Simulation summary

1. YAu3 in No. 59: revPBE a 5.085 angstrom, lattice constant b 6.288 angstrom, unit-cell edge length c 5.178 angstrom
2. defect chalcopyrite zinc gallium sulfide: revPBE ΔEf -0.70 eV atom⁻¹
3. LaAgSb2 in P4/nmm: revPBE+D3 atomic volume 25.1 Å3/atom
4. K3GdF6 in No. 14: vdW-DF3-opt2 spin moment per Gd atom 6.78 μ_B
5. Ag2GeS3 in No. 36: vdW-DF-cx atomic volume 21.8 Å3/atom [observed: volume 22.06 Å³/atom (diffraction)]
6. PdCrO2 in No. 166: HSE06 hybrid DFT (remark: in its own antiferromagnetic order) net magnetization 0.00 μB/atom
7. Heusler Co2FeGe: PBE0 spin moment per Co atom 1.59 μ_B, spin moment per Fe atom 3.31 μ_B [observed: ordered moment 2.56 μB (for Fe, 5 K, powder neutron diffraction)]
8. hcp Gd in P63/mmc: BLYP (remark: in its own antiferromagnetic order) net magnetization 0.00 μB/atom [observed: saturation moment per atom 7.5 μB]
9. Li2WO3(TeO3) in No. 14: HSE06 hybrid DFT calculated smallest valence-to-conduction band separation at the same k-point 4.90 eV
10. A15 triniobium germanide: r²SCAN+D3 compressional wave velocity vp 5.67 km s⁻¹, transverse elastic wave velocity 2.78 km s⁻¹, Debye temperature TD 363 K [observed: longitudinal speed of sound 5.78 km/s (300 K), transverse speed of sound 2.9 km/s (300 K), Debye temperature 302 K]
11. orthorhombic perovskite samarium scandium oxide: HSEsol εs 21.8 [observed: static permittivity 24 (capacitance at room temperature)]
12. rhombohedral titanous fluoride: revTPSS ΔEf -3.29 eV atom⁻¹ [observed: formation enthalpy -335.2 kcal/mol, or -3.634 eV/atom (298 K)]
13. lithium nickel phosphate in No. 62: vdW-DF2 atomic volume 10.5 Å3/atom [observed: volume 9.81 Å³/atom (diffraction)]
14. pyrite-type NiSe2 in Pa-3: vdW-DF2 (remark: in its own antiferromagnetic order) net magnetization 0.00 μB/atom
15. B2 caesium chloride: HSE06 hybrid DFT NAC-corrected ω_max at Γ 149 1/cm, zone-centre longitudinal optic mode frequency 149 1/cm [observed: zone-centre LO phonon 165 cm⁻¹ (CsCl type, infrared reflectivity oscillator fit)]
16. paramelaconite (Cu4O3): DFT-LDA spin moment per Cu atom 0.19 μ_B [observed: ordered moment 0.46 μB (single crystal, for Cu, single-crystal neutron diffraction)]